EuP₂O₄I (space group P4/mmm, No. 123) | DFT-HSE06 (remark: without LO-TO splitting) | highest-frequency Γ mode without LO–TO splitting: 546 cm⁻¹
ordered LaSb₀.₂P₀.₈ (space group Immm, No. 71) | OFR2 | average DOS within approximately ±0.2 eV of the Fermi level: 0.092 states/eV per atom
La2CN2O2 (space group P-3m1) | DFT-r2SCAN | formation energy: -2.35 eV per atom
ordered W₀.₅Mo₀.₅Pt (space group P4/mmm, No. 123) | PET-OMAD-S (machine-learned potential) | softest optical mode frequency at q = 0 (negative if unstable): 84.48 cm⁻¹
MgGa₅ (space group R32, No. 155) | DFT-r2SCAN | product of resistivity and electron mean free path along the c direction: 7.431 10⁻¹⁶ Ω m²
W₂GaP (space group P4mm, No. 99) | HSEsol (remark: without LO-TO splitting) | highest-frequency Γ mode without LO–TO splitting: 327 cm⁻¹
Cd₂Sc₃InO₈ (space group R3̄m, No. 166), -3.6% (0001) biaxial strain | DFT-r2SCAN | energy difference ΔE with respect to the unstrained lattice: 30.24 meV/atom | mean in-plane stress (negative in compression): -10.47 GPa
B₅AlN₄As₂ (space group P3m1, No. 156) | DFT-PBEsol | softest optical mode frequency at q = 0 (negative if unstable): 63.06 cm⁻¹
Sc₄SbS₄ (space group I4/m, No. 87) | DFT-PBEsol (remark: doubtful: the average over energy may be far from the value at the Fermi level itself, and can even change the other way) | average DOS within approximately ±0.2 eV of the Fermi level: 0.289 states/eV per atom
AlNb₂Mo₂W (space group Cm, No. 8) | DFT-PBEsol | average volume per atom: 16.0 Å³ per atom
ordered TiS₀.₄Se₁.₂Te₀.₄ (space group P3m1, No. 156), ε_biax = +2% in the (0001) plane, all other strains zero | rVV10 | softest optical mode frequency at q = 0 (negative if unstable): 13.83 cm⁻¹
IrO2 (space group P42/mnm), -2% uniaxial strain along [100] | revTPSS | average volume per atom: 10.8 Å³ per atom; vs expt.: unstrained IrO2 (P42/mnm): volume = 10.68 Å³/atom (diffraction)
B₄N₂AsP (space group Pm, No. 6) | MACE-MPA-0 (machine-learned potential) | VRH shear modulus G: 97.40 GPa | E_VRH: 249.2 GPa | highest Gamma-point phonon wavenumber of the calculated cell: 818.5 cm⁻¹ | ν_VRH: 0.279 | Vickers hardness (empirical model): 14.71 GPa | polycrystalline longitudinal sound velocity: 9.001 km s⁻¹
ordered RbAl₀.₅Ga₀.₅Si₀.₅Ge₀.₅ (space group Cm, No. 8) | DFT-r2SCAN | ρ_calc: 3.385 g/cm³ | mean nearest-neighbour distance: 2.885 Å | lattice parameter a: 24.35 Å | unit-cell edge length b: 4.241 Å | cell length c: 7.341 Å | ∠(a, c) of the conventional cell: 107.5 degrees
Ti₃AuAl₂ (space group P4/mmm, No. 123), using the Ti₃CuAl₂ cell parameters | HSE12 | computed band-gap energy: 0.00 eV
Ag₃ScCl₆ (space group R3̄, No. 148) | DFT-PBEsol | elastic stiffness c44: 9.02 GPa | highest Gamma-point phonon wavenumber of the calculated cell: 283.6 cm⁻¹ | ν_VRH: 0.393 | polycrystalline longitudinal sound velocity: 3.613 km s⁻¹ | aggregate shear-wave velocity VS: 1.515 km s⁻¹ | elastic-constant Debye temperature TD: 180.5 K
AuMg₄ (space group I4/mmm, No. 139) | AM05 | formation energy: -0.23 eV per atom
YZrTaO₆ (space group P4₂nm, No. 102) | EV93 | harmonic average of the effective mass of holes over crystal directions: 2.497 m_e
ordered KTlSe₁.₅S₀.₅ (space group Fmm2, No. 42) | RPA@r2SCAN | formation energy: -0.78 eV per atom
ordered Sn₀.₂₅Si₀.₇₅ (space group Cm, No. 8), using the GeSi₃ cell parameters | DFT-PBEsol (remark: without LO-TO splitting) | highest-frequency Γ mode without LO–TO splitting: 560 cm⁻¹
CaAg₂SiSe₄ (space group I222, No. 23) | DFT-HSE06 | lattice parameter a: 7.038 Å | unit-cell edge length b: 7.352 Å | cell length c: 7.710 Å | ρ_calc: 4.992 g/cm³ | mean nearest-neighbour distance: 2.448 Å | mean nearest-neighbour (NN) separation for selenium: 2.281 Å
Ta₂V₃Ni (space group R3̄m, No. 166) | DFT-PBEsol | elastic stiffness c33: 391.2 GPa | elastic stiffness c44: 89.20 GPa | ν_VRH: 0.319 | polycrystalline longitudinal sound velocity: 5.495 km s⁻¹ | aggregate shear-wave velocity VS: 2.836 km s⁻¹ | elastic-constant Debye temperature TD: 391.4 K
TaMo2N (space group C2/m) | DFT-r2SCAN | average DOS within approximately ±0.2 eV of the Fermi level: 0.494 states/eV per atom | mean Fermi speed: 5.263 10⁵ m/s
Ta3Mo5 (space group C2) | EAM (force field) | softest optical mode frequency at q = 0 (negative if unstable): 96.45 cm⁻¹
BaAu₂ (space group P6/mmm, No. 191), using the BaCu₂ cell parameters | DFT-HSE06 | average DOS within approximately ±0.2 eV of the Fermi level: 0.363 states/eV per atom | mean Fermi speed: 6.558 10⁵ m/s
ordered Zr₀.₅Ti₀.₅AgSi₂ (space group P4mm, No. 99) | DFT (LDA) | average volume per atom: 15.5 Å³ per atom
HgSn4SeTe4 (space group I4mm) | PET-OMAD-S (machine-learned potential) | average volume per atom: 29.2 Å³ per atom
TaRh₂Ga (space group I4/mmm, No. 139) | LAK | average DOS within approximately ±0.2 eV of the Fermi level: 0.333 states/eV per atom | mean Fermi speed: 3.192 10⁵ m/s
Cu2HgSnSe3Te (space group Cm) | DFT-r2SCAN | lattice parameter a: 8.441 Å | unit-cell edge length b: 8.428 Å | cell length c: 7.186 Å | ρ_calc: 6.467 g/cm³ | mean nearest-neighbour distance: 2.496 Å | ∠(a, c) of the conventional cell: 125.5 degrees
FrTl₂NbS₄ (space group I4̄2m, No. 121) | DFT-r2SCAN | harmonic average of the effective mass of holes over crystal directions: 0.723 m_e
Zr2V2CN3 (space group Cmmm) | PET-OMat-S (machine-learned potential) | VRH shear modulus G: 147.6 GPa | E_VRH: 366.3 GPa | ν_VRH: 0.241 | polycrystalline longitudinal sound velocity: 8.184 km s⁻¹ | aggregate shear-wave velocity VS: 4.780 km s⁻¹ | elastic-constant Debye temperature TD: 712.4 K
GdScO₂ (space group R3̄m, No. 166), at 8 gigapascals | DFT-r2SCAN | largest atomic spin magnetic moment: 6.910 μ_B